DFT results

compound	space group	case	theory	remark	result	experiment
SiO2	Fd-3m, cubic	-	MACE-MPA-0 (machine-learned potential)	-	volume 17.3 Å³/atom	volume 15.04 Å³/atom (diffraction)
Ba2NiI	P21/m	-	OFR2	-	density of states within about 0.2 eV of the Fermi level 0.891 states/eV per atom	-
SnHfS4	P-3m1, trigonal	-	LDA	-	calculated smallest direct gap 1.540 eV	-
Ni5In2Sn	I4/mmm	-	r²SCAN	-	energy of formation -0.03 eV/atom	-
Ag2ZnAlTe4	Aem2	-	OFR2	doubtful: it includes the strain energy of another functional's geometry	energy of formation -0.27 eV/atom	-
Nb2O5	Pmma, orthorhombic	+2% biaxial (001) strain at constant perpendicular cell length	r²SCAN	-	hole mass (harmonic mean over directions) 1.824 m_e; energy relative to the unstrained cell 14.55 meV/atom; mean in-plane stress, positive in tension 9.363 GPa	-
Cd8S5Se2Te	P3m1, trigonal	-	HSE06	-	volume 27.5 Å³/atom	-
Tl3Pu	Pm-3m, cubic	biaxial ε_∥ = +4.5%, (111) plane	TM	-	density of states within about 0.4 eV of the Fermi level 1.833 states/eV per atom; largest spin moment on one atom 5.516 μB	-
PbCo2Fe	Fm-3m, cubic	-	HISS	-	net moment 1.75 μB/atom	-
NiPtFe4	P6/mmm, hexagonal	biaxial ε_∥ = -1%, (0001) plane	PET-OMat-S (machine-learned potential)	-	energy relative to the unstrained cell 4.860 meV/atom; mean in-plane stress, positive in tension -6.872 GPa	-
Y5CuIn4	P4/mmm	-	BLYP	doubtful: it includes the strain energy of another functional's geometry	energy of formation -0.40 eV/atom	-
CaMgOS	P63mc	-	MACE-MPA-0 (machine-learned potential)	-	shear modulus (Hill average) 35.10 GPa; Young's modulus (Hill average) 89.14 GPa; elastic constant C11 113.1 GPa; elastic constant C12 41.78 GPa; elastic constant C13 43.41 GPa; elastic constant C33 98.59 GPa	-
Sr3BaO3	R3m, rhombohedral	-	HSE06	-	volume 27.7 Å³/atom	-
Al5N3O3	Pmm2, orthorhombic	-	GW (G0W0 from r2SCAN)	-	calculated smallest direct gap 6.015 eV	-
Zn2HgSnS4	I-42m, tetragonal	biaxial ε_∥ = -3%, (001) plane	HSE06	-	volume 23.8 Å³/atom	-
FeLa2Te	R-3m, rhombohedral	-	LAK	-	net moment 0.04 μB/atom	-
TaCrSr2O6	P4/mbm, tetragonal	AFM stacking of FM (100) layers	B1WC	-	net moment 0.00 μB/atom	-
SrMg2Pd	Cmcm	-	PBEsol	-	reflectance at 589 nm 67.36 %; refractive index at 589 nm 1.398; extinction coefficient at 589 nm 3.374; refractive index at 193 nm 0.741; extinction coefficient at 193 nm 1.070	-
Cu5RhMo2	Amm2, orthorhombic	with the lattice vectors of Mo2RhCo5	HSE06	-	density of states within about 0.2 eV of the Fermi level 0.450 states/eV per atom	-
AgBaPSe4	I-4, tetragonal	-	HSE06	-	calculated smallest direct gap 2.696 eV; median energy of the optical transitions 6.232 eV	-
Pd3RhFe4	P4/mmm, tetragonal	-	PBEsol	-	energy of formation -0.01 eV/atom	-
Cd2Ag4SiGeS8	Pm, monoclinic	biaxial ε_∥ = +1%, (001) plane	HSE06	-	calculated band gap 2.03 eV	-
Zn3Ni2CoIr3Y6	Imm2, orthorhombic	[001] axis strained uniaxially by -1.5%	r²SCAN	-	density of states within about 0.4 eV of the Fermi level 0.624 states/eV per atom	-
CuPtWNb	Pmm2, orthorhombic	P = 8 GPa	r²SCAN	-	longest distance from Cu to its first shell of neighbours 2.803 Å; change in volume -3.005 %	-